PET-MAD-S 1.6 (machine-learned potential) predicts that Bi2Se3 (space group P31c, trigonal) (biaxially strained by +1% in the (10-10) plane) has a V/N of 31.4 Å3/atom. In the lab, unstrained Bi2Se3 (R-3m) shows a volume of 28.38 Å³/atom (diffraction).
B3PW91 predicts that Zn2Hg2SSe3 (space group P3m1, trigonal) (biaxially strained by +1.6% in the (0001) plane) has a computed direct band gap of 1.106 eV.